Simulation summary

formula	symmetry	system	method	remark	result	measured
Pt3Fe	Cmmm	-	DFT-PBE	-	net spin moment 1.02 μB/atom	Pt3Fe (disordered, Fm-3m): saturation moment per atom 1 μB (disordered by plastic deformation, 24.9 at.% Fe)
WMo3S8	Pmm2	-	DFT-r2SCAN	doubtful: it includes the strain energy of another functional's geometry	ΔHf -0.99 eV atom⁻¹	-
monoclinic ordered HfS₁.₂₅Se₀.₇₅	No. 8	-	DFT-PBEsol	-	ΔHf -1.49 eV atom⁻¹	-
orthorhombic ZrNb₇N₈	No. 47	-	DFT-PBE	-	average DOS within approximately ±0.4 eV of the Fermi level 0.459 states/eV per atom	-
cubic ordered Ge₂.₅Si₀.₅N₄	No. 216	ε_[001] = +0.5%, uniaxial	DFT-PBE	-	conduction-band effective mass 0.39 m0	-
rhombohedral HfSiC₂	No. 160	-	DFT-PBE	doubtful	c-axis length 16.82 angstrom	-
trigonal Sn₂CdSeTe₂	No. 156	-	PET-OMat-S (machine-learned potential)	-	lowest optical phonon frequency at Γ (imaginary shown as negative) 41.70 cm-1	-
ordered Cd₀.₅Zn₀.₅Cl₂	-	sheet	PW91	-	electron affinity 3.92 eV	-
Ni2In-type Rb₂S	-	-	PW91	-	atomic volume 33.9 Å³/atom	Rb2S (Fm-3m): volume 37.31 Å³/atom (diffraction)
monoclinic ZnSnO₂	No. 11	-	PBE+D3(BJ)	-	hole eff. mass (directional harmonic avg.) 1.428 m0	-
cubic Mg₂AgZn	No. 225	-	rev-vdW-DF2	-	compression modulus 57 GPa	-
tetragonal RuNi₂Cu₂	No. 139	-	DFT-PBEsol	-	atomic volume 11.4 Å³/atom	-
rhombohedral ordered Ga₀.₅In₀.₅As₀.₅Sb₀.₅	No. 160	-	DFT (LDA)	-	calculated density 5.726 g/cm3; average nearest-neighbor distance 2.526 angstrom; lattice parameter along the a axis 4.277 angstrom; c-axis length 20.94 angstrom; average nearest-neighbor distance at the 4-coordinate In site 2.664 angstrom	-
tetragonal LaGdCuO₄	No. 107	+0.75% biaxial strain parallel to (001)	DFT-PBE	-	largest local magnetic moment (spin contribution) 6.768 μ_B; E_strain 1.479 meV per atom; average in-plane stress (tensile positive) 2.523 GPa	-
orthorhombic ordered Hf₀.₅Ti₀.₅Si	No. 65	-	optB86b-vdW	-	ΔHf -0.48 eV atom⁻¹	-
orthorhombic Ti₂W₅	No. 69	ε_[001] = +0.75%, uniaxial	DFT-PBEsol	-	average DOS within approximately ±0.2 eV of the Fermi level 0.891 states/eV per atom; E_strain 0.687 meV per atom; longitudinal stress in uniaxial tension (+) or compression (−) 2.047 GPa	-
TaNbO5	Pmc21	+1.5% uniaxial strain along [010]	DFT-PBE	-	distance from tantalum to the furthest atom in its first coordination sphere 2.078 angstrom; average transverse strain -0.219 %	-
cubic HfTaReZn	No. 216	-	DFT-PBE	doubtful	average DOS within approximately ±0.2 eV of the Fermi level 0.276 states/eV per atom	-
AlGa3N4	Pc	-	GLLB-SC	-	calculated lowest direct bandgap 3.674 eV	AlGa3N4 (alloy, P63mc): band gap 3.95 eV (film, 106 nm, 300 K, spectroscopic ellipsometry)
monoclinic Ni₅S₈	No. 12	+1% biaxial strain parallel to (001)	DFT-PBE	-	atomic volume 15.7 Å³/atom	-
tetragonal MoPd₂NiGe₂	No. 115	-2.4% (100) biaxial strain, out-of-plane dimension fixed	DFT-r2SCAN	doubtful: the cells may differ in a second way, such as a distortion that only some of them made, so their differences needn't come from the stated change	average nearest-neighbor distance 2.427 angstrom; d_min(Mo–first shell) 2.489 angstrom; distance from molybdenum to the furthest atom in its first coordination sphere 2.538 angstrom	-
rhombohedral ordered Sc₀.₅Ga₀.₅N	No. 166	lattice parameters set to ScInN₂ values	DFT-PBE	-	average nearest-neighbor distance 2.296 angstrom; average nearest-neighbor distance at the 6-coordinate Ga site 2.286 angstrom	-
tetragonal Pb₂ZrSnO₆	No. 99	ε_[001] = -3.6%, uniaxial	DFT-PBEsol	-	average transverse strain 0.955 %	-
L12 TiCo3	Pm-3m	-	PW91	doubtful	average DOS within approximately ±0.2 eV of the Fermi level 1.021 states/eV per atom; mean Fermi velocity ⟨vF⟩ 2.630 10⁵ m/s; spin polarization near EF -75.32 %; largest local magnetic moment (spin contribution) 1.093 μ_B	-
rhombohedral SiC	No. 166	-	WC	-	calculated lowest direct bandgap 1.720 eV	SiC (3C, F-43m): smallest direct gap 6.0 eV (298 K)
tetragonal Na₂ScBiSb	No. 129	at 2 GPa	rVV10	-	average DOS within approximately ±0.2 eV of the Fermi level 0.829 states/eV per atom	-
monoclinic BiSbTe₃	No. 12	-	PBE+D3(BJ)	doubtful	average DOS within approximately ±0.2 eV of the Fermi level 0.059 states/eV per atom	-
monoclinic ordered Zr₀.₂₅Ti₀.₇₅O₂	No. 8	ε_[100] = +1%, uniaxial	DFT-PBEsol	-	lattice parameter along the a axis 10.67 angstrom; cell parameter along the b axis 3.828 angstrom; c-axis length 7.631 angstrom; calculated density 4.145 g/cm3; average nearest-neighbor distance 1.932 angstrom; d_min(O–first shell) 1.891 angstrom	-
tetragonal ordered Zr₀.₇₅Hf₀.₂₅O₂	No. 115	+2.25% (001) biaxial strain, out-of-plane dimension fixed	MACE-MPA-0 (machine-learned potential)	-	E_strain 19.24 meV per atom; average in-plane stress (tensile positive) 11.28 GPa	-
trigonal AgPbCrF₆	No. 163	-	PBE+U	-	ΔHf -2.54 eV atom⁻¹	-
SnPt2Te6	-	sheet	DFT (LDA)	-	electron affinity 4.62 eV	-
orthorhombic TiAs₂S₆	No. 43	lattice parameters set to TiP₂S₆ values	DFT-r2SCAN	-	calculated lowest direct bandgap 1.480 eV	-